Simulation summary

| compound | space group | case | functional | result | experimental value |
|---|---|---|---|---|---|
| Li$_2$SiO$_3$ | Cmc2$_1$ | -2.4% biaxial strain in the (001) plane | r²SCAN | cell parameter a 9.135 Å; b lattice parameter 5.229 Å; unit cell dimension c 4.721 Å; density 2.650 g/cc; average distance from each atom to its closest neighbor 1.702 Å; minimum first-shell distance around O 1.590 Å | Li2SiO3 (Cmc21): a = 9.36, b = 5.395, c = 4.675 Å (diffraction, on the paper's own axes); unstrained Li2SiO3 (Cmc21): density 2.52 g/cm³ (298 K) |
| KLaTi2O6 | Amm2 | +1% biaxial strain in the (001) plane | PBEsol | cell parameter a 7.877 Å; b lattice parameter 5.547 Å; unit cell dimension c 5.457 Å; density 5.149 g/cc; average distance from each atom to its closest neighbor 2.084 Å; minimum first-shell distance around La 2.633 Å | - |
| YScAl$_2$N$_4$ | Cm | - | r²SCAN | cell parameter a 10.28 Å; b lattice parameter 3.075 Å; unit cell dimension c 5.612 Å; density 4.605 g/cc; average distance from each atom to its closest neighbor 2.058 Å; β (conventional cell) 97.56 ° | - |
| ThBi2 | P4/nmm | - | r²SCAN | cell parameter a 4.542 Å; unit cell dimension c 9.374 Å; density 11.16 g/cc; average distance from each atom to its closest neighbor 3.278 Å | a = 4.492, c = 9.298 Å (diffraction) |
| rutile GeO$_2$ | - | at 10 GPa | PBEsol | cell parameter a 4.354 Å; unit cell dimension c 2.867 Å; density 6.394 g/cc; average distance from each atom to its closest neighbor 1.870 Å; minimum first-shell distance around O 1.870 Å; longest O bond length in the first coordination shell 1.878 Å | GeO2 (P42/mnm) at ambient pressure: a = 4.407, c = 2.862 Å (powder); GeO2 (tetragonal, P42/mnm) at ambient pressure: density 6.24 g/cm³ |
| Fe3Ni2 | P4/mmm | - | PBE | cell parameter a 2.500 Å; unit cell dimension c 18.25 Å; density 8.294 g/cc; average distance from each atom to its closest neighbor 2.500 Å | - |
| SrCrSi$_3$O$_9$ | Cc | - | PBE+U | cell parameter a 11.36 Å; b lattice parameter 6.536 Å; unit cell dimension c 9.825 Å; β (conventional cell) 90.60 ° | - |
| SrPd2As2 | I4/mmm | at 8 GPa | LDA | cell parameter a 4.211 Å; unit cell dimension c 9.996 Å; density 8.439 g/cc; average distance from each atom to its closest neighbor 2.598 Å; minimum first-shell distance around Pd 2.469 Å; longest Pd bond length in the first coordination shell 2.469 Å | SrPd2As2 (ThCr2Si2-type, collapsed tetragonal, I4/mmm) at ambient pressure: a = 4.376, c = 10.167 Å (powder XRD) |